Calculated properties

Crystal; Space group; Case; Method; Remark; Result; experiment
tetragonal BaIn2Ir4Sn4; I-42m, No. 121; -; r2SCANh; -; "calculated maximum gap around the Fermi energy 0.609 eV; calculated HOMO-LUMO energy gap ΔEHL 0.609 eV"; -
rhombohedral TlIn4I5; R-3m, No. 166; -; WC; -; "calculated maximum gap around the Fermi energy 1.259 eV; calculated HOMO-LUMO energy gap ΔEHL 1.259 eV"; -
Cd3Zn4O7; Cm; -; DFT-HSE06; -; "calculated maximum gap around the Fermi energy 1.609 eV; calculated HOMO-LUMO energy gap ΔEHL 1.609 eV"; -
orthorhombic SrPb3Ti4O12; Amm2, No. 38; Ga_{Pb} center (site 1 of 3), 1 out of 6; DFT-PBEsol; doubtful: it relaxed to a cell whose proportions differ from the given one's by over 8%; "calculated maximum gap around the Fermi energy 1.151 eV; calculated HOMO-LUMO energy gap ΔEHL 0.270 eV"; -
HfS3; P21/m; Zn substituting for S (site 2 of 3), 1 in 24; HSE06+D3(BJ); -; "calculated maximum gap around the Fermi energy 0.760 eV; calculated HOMO-LUMO energy gap ΔEHL 0.707 eV"; undoped HfS3 (monoclinic P2_1/m, P21/m): band gap 2.45 eV (single crystal, UV-VIS absorption)
orthorhombic Cs2As3; Fmmm, No. 69; Pb_{As} center (site 2 of 2), 1 out of 18; mTASK; -; "calculated maximum gap around the Fermi energy 0.682 eV; calculated HOMO-LUMO energy gap ΔEHL 0.682 eV"; -
K2SrCd2O4; C2/m; neutral O interstitial, 27-atom cell; DFT-HSE06; -; "calculated maximum gap around the Fermi energy 2.480 eV; calculated HOMO-LUMO energy gap ΔEHL 2.480 eV"; -
orthorhombic Ca3SiO; Imma, No. 74; S_{O} center, x_S = 8.33%; B3LYP; -; "calculated maximum gap around the Fermi energy 1.340 eV; calculated HOMO-LUMO energy gap ΔEHL 1.340 eV"; undoped Ca3SiO (Imma): band gap 0.87 eV (powder, diffuse reflectance)
monoclinic Cs2P2MnSe6; P2_1/c, No. 14; As_{Se} center (site 2 of 3), x_As = 4.17%; r2SCAN+rVV10; -; "calculated maximum gap around the Fermi energy 0.725 eV; calculated HOMO-LUMO energy gap ΔEHL 0.725 eV"; undoped Cs2P2MnSe6 (P21/c): band gap 2.19 eV (powder, 295 K, diffuse reflectance)
Th2S2SeH2; -; As substituting for Se in a sheet, 1 in 4; DFT-PBEsol; -; "calculated maximum gap around the Fermi energy 2.315 eV; calculated HOMO-LUMO energy gap ΔEHL 0.000 eV"; -
Ga2AlP2As; Pmm2; -; HISS; -; "calculated maximum gap around the Fermi energy 2.228 eV; calculated HOMO-LUMO energy gap ΔEHL 2.228 eV"; -
monoclinic In3Al2P5; Cm, No. 8; -; SCAN0; -; "calculated maximum gap around the Fermi energy 2.817 eV; calculated HOMO-LUMO energy gap ΔEHL 2.817 eV"; In3Al2P5 (alloy, P63mc): band gap 2.23 eV (nanostructure, 300 K, photoluminescence)
PtN2; Pa-3; Na substituting for Pt, 1 in 8; N12-SX; doubtful: the moment doesn't fit the electron count, so bands are partly filled on this k-mesh; "calculated maximum gap around the Fermi energy 0.558 eV; calculated HOMO-LUMO energy gap ΔEHL 0.000 eV; total spin magnetic moment of the cell 1.5 μ_B; maximum site-projected spin moment 0.117 μ_B"; -
tetragonal RbKMgH4; I4mm, No. 107; K_{i}⁰ center, calculated in a cell of 63 atoms; DFT-r2SCAN; -; "calculated maximum gap around the Fermi energy 3.687 eV; calculated HOMO-LUMO energy gap ΔEHL 0.000 eV"; -
MnPt3O8; -; Cr_{Pt} center in a sheet, 1 out of 9; DFT-r2SCAN; -; "calculated maximum gap around the Fermi energy 1.253 eV; calculated HOMO-LUMO energy gap ΔEHL 0.306 eV"; -
2H-BaNiO3; P6_3/mmc, No. 194; -; evGW0@r2SCAN; -; "calculated maximum gap around the Fermi energy 3.578 eV; calculated HOMO-LUMO energy gap ΔEHL 3.578 eV"; -
rhombohedral RbAuF6; R-3, No. 148; F_{i}⁰ center, calculated in a cell of 24 atoms; r2SCAN+D3(BJ); -; "calculated maximum gap around the Fermi energy 2.007 eV; calculated HOMO-LUMO energy gap ΔEHL 2.007 eV"; -
cubic CsLiSeO4; F-43m, No. 216; V_{Se}⁰ center, calculated in a cell of 56 atoms; DFT-PBEsol; doubtful: the cell's symmetry or starting geometry may have kept it from a lower structure; "calculated maximum gap around the Fermi energy 2.275 eV; calculated HOMO-LUMO energy gap ΔEHL 2.275 eV"; -
cubic K2HfTeO6; Fm-3m, No. 225; V_{O}⁰ center, calculated in a cell of 40 atoms; DD-r2SCANH; -; "calculated maximum gap around the Fermi energy 4.145 eV; calculated HOMO-LUMO energy gap ΔEHL 4.145 eV"; -
rhombohedral Ba3W2O9; R-3c, No. 167; Na_{Ba} center, 1 out of 6; WC; -; "calculated maximum gap around the Fermi energy 3.375 eV; calculated HOMO-LUMO energy gap ΔEHL 0.247 eV"; -
pyrite-type MgO2; -; -; DFT-HSE06; -; "calculated maximum gap around the Fermi energy 6.353 eV; calculated HOMO-LUMO energy gap ΔEHL 6.353 eV"; MgO2 (Pa-3): optical gap 4.41 eV (nanostructure, UV-Vis absorption)
orthorhombic Sc3InGa2N6; Amm2, No. 38; V_{Sc}⁰ center (site 1 of 3), calculated in a cell of 24 atoms; DFT-r2SCAN; -; "calculated maximum gap around the Fermi energy 2.076 eV; calculated HOMO-LUMO energy gap ΔEHL 0.000 eV"; -
orthorhombic Rb2NiAs2; Cmcm, No. 63; V_{Rb}⁰ center (16-fold site), calculated in a cell of 30 atoms; DFT (LDA); -; "calculated maximum gap around the Fermi energy 0.402 eV; calculated HOMO-LUMO energy gap ΔEHL 0.068 eV"; -
SiGe; Cmc21; Bi substituting for Ge (next to 3 Ge and 1 Si), 1 in 18; DFT-r2SCAN; -; "calculated maximum gap around the Fermi energy 0.359 eV; calculated HOMO-LUMO energy gap ΔEHL 0.000 eV"; Si0.5Ge0.5 (alloy, amorphous): optical gap 1.45 eV (film, hydrogenated a-Si,Ge:H, about 50 at.% Ge, glow discharge, Tauc plot)